AlInS3 (R3c), -1.5% uniaxial strain along [0001] by r2SCAN meta-GGA → volume per atom 19.4 Å³ per atom
In3PSb2 (P3m1) by HSE06 hybrid DFT (remark: without LO-TO splitting) → top zone-centre optical mode 303 cm^-1
Ga2In2SSe3 (Pm), -2% biaxial strain in the (001) plane by rVV10 → minimum optical phonon frequency ω_min at the Γ point (imaginary modes negative) 45.42 cm^-1
Cl3Cu (C2/m) by TASK (remark: not the ground state) → theoretical bandgap 0.60 eV
As2S2Te (R3m) by rev-vdW-DF2 → volume per atom 22.8 Å³ per atom
Ni4Se3O (I-42m) by r2SCAN meta-GGA → volume per atom 15.7 Å³ per atom
STi (P-6m2) by AM05 (remark: doubtful: it includes the strain energy of another functional's geometry) → ΔHf -1.56 eV atom⁻¹; vs observed: STi (hexagonal, P63/mmc): formation enthalpy -269 kJ/mol (298 K)
Al4CuIr2Mo (P4mm) by HISS → electronic DOS in a window of about ±0.2 eV centered on the Fermi energy 0.175 states/eV per atom, near-EF spin polarization 20.84 %, largest single-site spin moment (m_max) 1.459 μB
As2Ga4InP3 (R3m), +1.5% uniaxial strain along [11-20] by MN12-SX → theoretical smallest direct gap 1.282 eV
AgInSSe (Cc) by M11 → theoretical bandgap 5.69 eV
hcp Ir by optB88-vdW → volume per atom 14.8 Å³ per atom; vs observed: Ir (Fm-3m): volume 14.15 Å³/atom (diffraction)
Al2PAsO8 (Cmmm) by DD-r2SCANH → theoretical bandgap 5.74 eV
AlAs2Ga3P2 (Pmm2), at 1.5 GPa by PET-OMAD-S (machine-learned potential) → volume per atom 21.0 Å³ per atom
Ga2O6SbSc (Pcc2) by r2SCAN meta-GGA → volume per atom 12.7 Å³ per atom
AlCu2Ni (I4/mmm) by WC → theoretical bandgap 0.00 eV
NaScTe2 (R3m) by DFT (PBEsol) → minimum optical phonon frequency ω_min at the Γ point (imaginary modes negative) 69.10 cm^-1